Simulation summary

formula, space group, theory, calculated minimum vertical gap between the valence and conduction bands [eV], calculated band gap with SOC [eV], expt.
F6 Ge1 Ni1, R-3, HSE06, 6.38, 6.36, -
YAB (yttrium aluminium borate), -, HSE06, 7.42, 7.37, optical gap = 7.29 eV (vacuum-ultraviolet transmission cutoff)